First-principles data

CrAs2 (Pnn2), at 7.5 GPa by r²SCAN -> distance from arsenic to the furthest atom in its first coordination sphere 2.486 angstrom, dilatation ΔV/V -6.566 %
Ca3Cu2P4Zn2 (P-3m1, trigonal) by GGA-PBEsol -> shear modulus (VRH average) 50.65 GPa, Hill-averaged Young's modulus 125.0 GPa, second-order elastic constant C11 178.7 GPa, second-order elastic constant C12 48.50 GPa, second-order elastic constant C13 39.99 GPa, second-order elastic constant C33 110.9 GPa
C4CrMoSi2 (P3m1, trigonal) by GGA-PBEsol -> formation energy 0.19 eV/atom
NiAs-type BaO (P63/mmc), at 16 GPa by DD-PBE0 -> calculated band gap 4.00 eV [experiment: BaO (Fm-3m) at ambient pressure: band gap 3.8 eV]
GeS7Sb4 (P-3m1, trigonal) by r²SCANh -> calculated Eg^dir 0.935 eV
CrH6Rb3 (Fm-3m, cubic) by HSE -> CBM effective mass 0.53 m_e
La2Sn2O7 (lanthanum stannate) (Fd-3m, cubic) by HSE -> cell length a 10.70 angstrom, crystal density 6.795 g/cm³, nearest-neighbor distance averaged over all atoms 2.143 angstrom, minimum first-shell coordination distance d_min of Sn 2.077 angstrom, distance from tin to the furthest atom in its first coordination sphere 2.077 angstrom [experiment: a = 10.711 Å (single crystal, single-crystal X-ray diffraction)]
FeGa4Sc2Sn2 (I4/mmm, tetragonal), -0.75% biaxial strain in the (001) plane by r²SCAN+SOC (remark: doubtful) -> mean density of states in a window of roughly ±0.2 eV centred on EF 0.246 states/eV per atom
Au2CoInNi (P3m1, trigonal) by PBEsol+DMFT -> largest local d moment surviving at long times in the paramagnet 1.106 μ_B, largest instantaneous d-electron local moment 1.641 μ_B, m*/m_band 3.275
ZnSiO3 (Ibam) by DFT-LDA (remark: doubtful: a label or description may not fit the structure that was computed) -> calculated Eg^dir 3.529 eV
Fe3Ni (P2/m, monoclinic) by BEEF-vdW -> formation energy 0.00 eV/atom
CoRuSb2Ti2 (R3m, rhombohedral) by PBEsol+DMFT -> largest local d moment surviving at long times in the paramagnet 0.226 μ_B, largest instantaneous d-electron local moment 1.615 μ_B, m*/m_band 1.204
GdAgOSe (P4/nmm) by r²SCAN -> CBM effective mass 0.24 m_e
ordered W3Te0.5S1.5 (Amm2, orthorhombic) by r²SCAN+rVV10 -> calculated band gap 0.00 eV
Ta3TiV2Pt2 (I4mm) by GGA-PBEsol (remark: without LO-TO splitting) -> maximum zone-center phonon frequency (no LO-TO splitting) 274 cm⁻¹
AlGa2P3 (Cm, monoclinic), at 1 GPa by GFN1-xTB (tight binding) -> average volume per atom 21.8 Å^3/atom
Ag3P11 (Cm) by revTPSS -> hole effective mass (harmonic mean over directions) 0.337 m_e
B4NiSc2 (Ibam, orthorhombic) by r²SCAN -> formation energy -0.08 eV/atom
ZnMg2S3 (P3m1) by PET-OMat-S (machine-learned potential) -> formation energy -1.21 eV/atom
F4Tl2V (I4/mmm, tetragonal), -2% biaxial strain in the (110) plane by GGA-PBEsol -> mean density of states in a window of roughly ±0.2 eV centred on EF 0.461 states/eV per atom, electron spin polarization in an energy window around EF 74.63 %, largest local magnetic moment (spin contribution) 1.945 μ_B, strain-induced change in total energy 2.682 meV/atom, mean biaxial stress (tension positive) -1.265 GPa
MoS6V2 (P-6m2, hexagonal) by rev-vdW-DF2 -> calculated band gap 0.00 eV
CaF6InNa (P3, trigonal) by DD-r²SCANH -> calculated Eg^dir 9.776 eV
N5Ta2W3 (Amm2, orthorhombic), at 5 GPa by r²SCAN -> average volume per atom 10.3 Å^3/atom
O6Rh2Sr (P-31m, trigonal) by WC -> formation energy -1.31 eV/atom